Computed values

Task: estimate the SG4 result for Mo2W2Ir2PtAg [Pmm2] (1 + 1 superlattice).
Answer: volume 14.9 Å³ per atom

Q: What does LDA give for AgAuF4 (silver gold fluoride) [Pmmm] (m/n superlattice, m = 1, n = 1)?
A: The volume is 13.7 Å³ per atom.
In the lab, AgAuF4 (I4/mcm) shows a volume of 15.12 Å³/atom (diffraction).